{"compound": "ordered PbS0.5Se0.5", "space_group": "I4_1/amd", "system": "2 GPa", "expt.": "PbS0.5Se0.5 (alloy, Fm-3m) at ambient pressure: band gap 0.33 eV (300 K)", "method": "DFT-r2SCAN", "computed band gap [eV]": 0.5}
{"compound": "Hf2Se2Te4Zr", "space_group": "P3m1", "system": "under uniaxial strain of +1.6% in the [11-20] direction", "method": "HSE06+D3(BJ)", "volume [Å³/atom]": 27}
{"compound": "AuBi3In2", "space_group": "Cm", "method": "DFT-PBEsol", "density of states within about 0.2 eV of the Fermi level [states/eV per atom]": 0.490}
{"compound": "rutile ruthenia", "method": "DFT-HSE06", "density of states within about 0.2 eV of the Fermi level [states/eV per atom]": 0.190}
{"compound": "MgGa2TiO6", "space_group": "R3", "method": "DFT-HSE06", "lowest optical phonon at the zone centre (negative if imaginary) [cm⁻¹]": 156.6}
{"compound": "CsNaS", "space_group": "P-6m2", "method": "DFT-PBEsol", "static permittivity": 12}
{"compound": "elemental selenium", "space_group": "C2/m", "method": "r2SCAN+D3(BJ)", "lowest optical phonon at the zone centre (negative if imaginary) [cm⁻¹]": -48.09}
{"compound": "B2 MgLa", "space_group": "Pm-3m", "method": "DFT (LDA)", "density of states within about 0.2 eV of the Fermi level [states/eV per atom]": 0.972, "mean Fermi velocity [10⁵ m/s]": 3.962}
{"compound": "AgAl3Bi2Te2", "space_group": "P-4m2", "method": "DFT-HSE06", "computed band gap [eV]": 0.7}
{"compound": "Cu3GaTi2", "space_group": "R-3m", "method": "DFT-r2SCAN", "density of states within about 0.2 eV of the Fermi level [states/eV per atom]": 0.512, "spin polarisation near the Fermi level [%]": -10.55}
{"compound": "SrLaAgAl", "space_group": "F-43m", "system": "on the lattice of SrLaAgSn", "method": "DFT-PBEsol", "density of states within about 0.2 eV of the Fermi level [states/eV per atom]": 0.774, "mean Fermi velocity [10⁵ m/s]": 3.820, "Drude plasma energy (mean over directions) [eV]": 3.811}
{"compound": "C6MoNbSi4", "space_group": "Pmm2", "method": "DFT-HSE06", "computed band gap [eV]": 0.0}
{"compound": "orthorhombic magnesium silicon nitride", "system": "under uniaxial strain of -1.2% in the [100] direction", "expt.": "MgSiN2 (Pna21): smallest direct gap 6.35 eV (film, optical transmittance)", "method": "DFT-PBEsol", "computed smallest direct gap [eV]": 4.517}
{"compound": "Hf3S5Te", "space_group": "P3m1", "method": "revTPSS", "remark": "doubtful: it includes the strain energy of another functional's geometry", "energy of formation [eV/atom]": -1.5}
{"compound": "dimagnesium silicate", "space_group": "P-3m1", "system": "+3% biaxial strain in (0001), no Poisson relaxation", "expt.": "unstrained Mg2SiO4 (forsterite, Pnma): static permittivity 6.2 (at 1 MHz)", "method": "DFT-PBEsol", "static permittivity": 11}
{"compound": "rock-salt CsF", "space_group": "Fm-3m", "system": "-0.8% uniaxial strain along [001]", "method": "DFT-r2SCAN", "mean electron mass [m_e]": 0.41}